DFT results

PbSb2Te4 (space group R-3m, No. 166) / rev-vdW-DF2 / density: 6.863 g/cm³ / mean distance to the nearest neighbour: 3.109 Å / lattice constant a: 4.393 Å / lattice constant c: 41.74 Å / mean distance from the Pb site to its 6 nearest neighbours: 3.228 Å; vs experiment: a = 4.35, c = 41.712 Å (X-ray diffraction)
AuAlSTe (space group R3m, No. 160) / PBE / density: 5.871 g/cm³ / mean distance to the nearest neighbour: 2.410 Å / lattice constant a: 4.250 Å / mean distance from the Al site to its first shell of neighbours: 2.227 Å
Pb2ZnS2Se (space group I-4m2, No. 119) / PBEsol / density: 5.947 g/cm³ / mean distance to the nearest neighbour: 2.605 Å / lattice constant a: 4.126 Å / lattice constant c: 20.43 Å / mean distance from the Pb site to its 4 nearest neighbours: 2.850 Å
cubic perovskite lithium niobate / PBEsol / density: 4.062 g/cm³ / mean distance to the nearest neighbour: 2.125 Å / lattice constant a: 3.924 Å / mean distance from the Li site to its 12 nearest neighbours: 2.775 Å; vs experiment: LiNbO3 (trigonal 3m, R3c): density 4.64 g/cm³ (single crystal)
CoPt5GeSi5 (space group Pm, No. 6) / PBE / density: 11.94 g/cm³ / mean distance to the nearest neighbour: 2.426 Å / lattice constant a: 6.036 Å / lattice constant b: 3.407 Å / lattice constant c: 8.445 Å / β of the conventional cell: 92.05 °
RbLiBi2O6 (space group R3, No. 146) / PBEsol / density: 7.079 g/cm³ / mean distance to the nearest neighbour: 2.161 Å / lattice constant a: 5.803 Å / lattice constant c: 14.63 Å / mean distance from the Rb site to its 3 nearest neighbours: 2.651 Å
PtCu3Al (space group R3m, No. 160) / PBE / density: 10.15 g/cm³ / mean distance to the nearest neighbour: 2.594 Å / lattice constant a: 2.725 Å / lattice constant c: 31.51 Å / mean distance from the Pt site to its 12 nearest neighbours: 2.710 Å
Ba2Bi2Te5 (space group P-3m1, No. 164) / rVV10 / density: 6.107 g/cm³ / mean distance to the nearest neighbour: 3.295 Å / lattice constant a: 4.992 Å / lattice constant c: 16.76 Å / mean distance from the Ba site to its 3 nearest neighbours: 3.324 Å